First-principles data

orthorhombic FeCoB2 (Pmc21, orthorhombic) (-3.6% biaxial strain in the (001) plane, other dimensions held) was studied in PET-OMat-S (machine-learned potential), where its strain energy equals 46.67 meV atom⁻¹ and its avg. in-plane stress (+ = tension) equals -29.24 GPa.
A free-standing 2D crystal of InGe2SbS5 (+2.4% biaxial strain in its plane) was studied in r2SCAN, where its electron effective mass equals 0.30 m0.
Within PBEsol, hexagonal GaSc5N6 (P-6m2, hexagonal) is found to have an electron effective mass of 0.50 m0.
trigonal Se (P3221) (at 1.5 GPa) was studied in r²SCAN+D3(BJ), where its theoretical electronic band gap equals 0.89 eV. When Se (P3121) at ambient pressure is measured, the band gap is 1.74 eV.
Within GW (G₀W₀@PBE), tetragonal GeSi2 (I-4m2, tetragonal) (+2% uniaxial strain along [001], other dimensions held) is found to have a theoretical electronic band gap of 0.97 eV.
orthorhombic ZrO2 (zirconia) (Pca21, orthorhombic) was studied in rigid-ion Morse (force field), where its mean atomic volume equals 11.4 Å^3/atom. In the lab, it shows a volume of 11.28 Å³/atom (diffraction).
Within PBEsol, Pb2ZrTiO6 (Pmm2) (-1.5% uniaxial strain along [100]) is found to have a theoretical smallest valence-to-conduction band gap at the same k-point of 2.311 eV.
Pb2ScVO6 (Amm2) was studied in PBEsol, where its mean atomic volume equals 13.4 Å^3/atom.
Within CHGNet 0.3.0 (machine-learned potential), cubic CuAlCr4S8 (F-43m, cubic) (-0.75% biaxial strain in the (001) plane) is found to have a mean atomic volume of 17.5 Å^3/atom.
Within MS2, tetragonal ordered Ta0.5Nb0.5O2 (P-421m, tetragonal) is found to have an average DOS within approximately ±0.4 eV of the Fermi level of 0.414 states/eV per atom.
rhombohedral Zr3MnFe8 (R3m, rhombohedral) was studied in PBE, where its maximum atom-resolved spin moment equals 3.430 Bohr magnetons.
Within CHGNet 0.3.0 (machine-learned potential), tetragonal Y2Ti2O3S3 (P-4m2, tetragonal) is found to have a mean atomic volume of 17.9 Å^3/atom.
hexagonal KMo3S3 (P63/m, hexagonal) was studied in PBEsol, where its cell parameter a equals 8.723 Å, its lattice parameter c equals 4.396 Å, its ρ equals 4.851 g/cm³, its average nearest-neighbor distance ⟨d_NN⟩ equals 2.589 Å, its smallest first-neighbour distance of sulfur equals 2.460 Å and its largest S–ligand distance in the first coordination shell equals 2.563 Å. In the lab, it shows a = 8.76, c = 4.42 Å.
rhombohedral K3Au3Sb2 (R-3m, rhombohedral) (+0.75% uniaxial strain along [0001]) was studied in PET-OMat-S (machine-learned potential), where its strain energy equals 0.159 meV atom⁻¹ and its uniaxial stress (tension positive) equals 0.213 GPa.
Within PBEsol, orthorhombic YVAl6 (Cmmm, orthorhombic) (Amm2 order with 80% unlike pairs) is found to have a ρ of 3.770 g/cm³, an average nearest-neighbor distance ⟨d_NN⟩ of 2.731 Å, a cell parameter a of 5.606 Å, a b-axis length of 16.82 Å and a lattice parameter c of 5.637 Å.
CoRhAl2 (P4/mmm) was studied in SevenNet-0 (machine-learned potential), where its arithmetic mean of the Voigt and Reuss shear moduli equals 52.47 GPa, its E_VRH equals 144.0 GPa, its elastic tensor component C11 equals 236.1 GPa, its elastic tensor component C12 equals 160.6 GPa, its elastic tensor component C13 equals 167.7 GPa and its elastic tensor component C33 equals 224.6 GPa.
trigonal Sr2GeMnO6 (P-3m1, trigonal) (at 6 GPa) was studied in r2SCAN (remark: not the ground state), where its m_h* (harmonic average over directions) equals 1.509 m0 and its maximum atom-resolved spin moment equals 2.460 Bohr magnetons.
trigonal Hf3CN2 (P-3m1, trigonal) (+1% uniaxial strain along [0001]) was studied in optB88-vdW, where its theoretical electronic band gap equals 0.00 eV.
Within PW91, tetragonal PbBi (P4/mmm, tetragonal) (-1% biaxial strain in the (110) plane) is found to have an average DOS within approximately ±0.2 eV of the Fermi level of 0.518 states/eV per atom and an average band velocity magnitude at E_F of 11.14 10⁵ m/s.
Within MACE-MPA-0 (machine-learned potential), tetragonal CoPtCu (I4mm, tetragonal) is found to have an arithmetic mean of the Voigt and Reuss shear moduli of 78.11 GPa, an E_VRH of 204.0 GPa, an elastic tensor component C11 of 309.4 GPa, an elastic tensor component C12 of 86.43 GPa, an elastic tensor component C13 of 142.8 GPa and an elastic tensor component C33 of 216.4 GPa.
orthorhombic ZrGeO4 (zirconium germanate) (Pmn21, orthorhombic) was studied in CHGNet 0.3.0 (machine-learned potential) (remark: without LO-TO splitting), where its highest Γ-point phonon frequency equals 751 1/cm. In experiments on ZrGeO4 (I41/a), the highest zone-centre phonon is 802 cm⁻¹ (powder, Raman spectroscopy).
Within PET-OMat-S (machine-learned potential), AlB2-type TaB2 (P6/mmm) (+1.5% biaxial strain in the (0001) plane, other dimensions held) is found to have a strain energy of 8.966 meV atom⁻¹ and an avg. in-plane stress (+ = tension) of 9.839 GPa.
Within PBE, tetragonal V3Ni5B2 (P4/mbm, tetragonal) is found to have a cell parameter a of 8.155 Å and a lattice parameter c of 3.167 Å.
Within PBEsol, hexagonal LaCrGe3 (P63/mmc, hexagonal) is found to have an average DOS within approximately ±0.2 eV of the Fermi level of 0.346 states/eV per atom, a DOS spin polarization near E_F of -57.32 % and a maximum atom-resolved spin moment of 1.326 Bohr magnetons. Experimentally, it has an ordered moment of 1.22 μB (for Cr, by neutron diffraction).
Within PBE0@PBE, SrPbZr2O6 (I-42m) (+3% uniaxial strain along [100]) is found to have a theoretical electronic band gap of 5.36 eV.
IrPt2PdSi4 (Pm) (+3% uniaxial strain along [001]) was studied in MACE-MPA-0 (machine-learned potential), where its mean atomic volume equals 15.0 Å^3/atom.
tetragonal Ba2CoTaO6 (P4/mmm, tetragonal) was studied in HSE03, where its magnetization M equals 0.27 μB per atom.
Within PBE, ZrN (P63/mmc) is found to have a mean atomic volume of 12.1 Å^3/atom. Experimentally, ZrN (Fm-3m) has a volume of 11.99 Å³/atom (diffraction).
Within PBE, HfTiZr2O8 (P-42m) (-1.5% uniaxial strain along [001]) (remark: doubtful) is found to have a m_h* (harmonic average over directions) of 2.371 m0.
Ba2ZrSnO6 (P4/mmm) was studied in PBE (remark: doubtful: it includes the strain energy of another functional's geometry), where its E_f equals -2.73 eV/atom.
orthorhombic Ca3CdO4 (Cmmm, orthorhombic) (-0.5% uniaxial strain along [100]) was studied in PBEsol, where its lowest ω_opt(Γ) (< 0 if imaginary) equals 110.4 1/cm, its direction-averaged optical dielectric constant equals 4.289 and its polarization-averaged long-wavelength refractive index equals 2.071.
Within PBE, W2TaGeSi5 (Cm) is found to have an average DOS within approximately ±0.2 eV of the Fermi level of 0.255 states/eV per atom.